Simulation summary

Task: estimate the GGA-PBEsol result for Hf2ZrTiN4 in P3m1, No. 156 (remark: without LO-TO splitting).
Answer: highest phonon wavenumber at q = 0 (without LO–TO splitting) 669 cm⁻¹

Q: What does PET-OMAD-S (machine-learned potential) give for rock salt indium monoselenide (+3% uniaxial deformation along [001]) (remark: without LO-TO splitting)?
A: The highest phonon wavenumber at q = 0 (without LO–TO splitting) is 112 cm⁻¹.
Experiment gives unstrained InSe (gamma (layered), R3m) a highest zone-centre phonon of 227 cm⁻¹ (Raman).

Q: What does PET-MAD-S 1.6 (machine-learned potential) give for MgZr2Ti in P4/mmm, No. 123 (remark: without LO-TO splitting)?
A: The highest phonon wavenumber at q = 0 (without LO–TO splitting) is 216 cm⁻¹.

Q: What does r²SCAN give for MgCd2Hg2Te5 in Imm2 (remark: without LO-TO splitting)?
A: The highest phonon wavenumber at q = 0 (without LO–TO splitting) is 263 cm⁻¹.

Task: estimate the GGA-PBEsol result for CsRbTe in P4/nmm, No. 129 ((001) in-plane biaxial strain of +1.5%) (remark: without LO-TO splitting).
Answer: highest phonon wavenumber at q = 0 (without LO–TO splitting) 79 cm⁻¹

Task: estimate the GGA-PBEsol result for WRuAl2 in P4/mmm, No. 123 (remark: without LO-TO splitting).
Answer: highest phonon wavenumber at q = 0 (without LO–TO splitting) 363 cm⁻¹

Q: What does HSE give for cesium tetrachlorozincate (Cs2ZnCl4) in I4/mmm, No. 139 (remark: without LO-TO splitting)?
A: The highest phonon wavenumber at q = 0 (without LO–TO splitting) is 231 cm⁻¹.

Q: What does GGA-PBEsol give for LaNiZn in P4/nmm, No. 129 (remark: without LO-TO splitting)?
A: The highest phonon wavenumber at q = 0 (without LO–TO splitting) is 187 cm⁻¹.

Task: estimate the GGA-PBEsol result for CuCdAlS3 in Cm, No. 8 (remark: without LO-TO splitting).
Answer: highest phonon wavenumber at q = 0 (without LO–TO splitting) 462 cm⁻¹

Task: estimate the HSE result for CaCrMnP2 in I-4m2, No. 119 (remark: doubtful: it relaxed to a cell whose proportions differ from the given one's by over 8%; without LO-TO splitting).
Answer: highest phonon wavenumber at q = 0 (without LO–TO splitting) 336 cm⁻¹

Task: estimate the HISS result for Ba4MgAl in P4/mmm, No. 123 (remark: without LO-TO splitting).
Answer: highest phonon wavenumber at q = 0 (without LO–TO splitting) 165 cm⁻¹

Q: What does HSE give for BaSrPdGa in R3m, No. 160 (P = 2 GPa) (remark: without LO-TO splitting)?
A: The highest phonon wavenumber at q = 0 (without LO–TO splitting) is 181 cm⁻¹.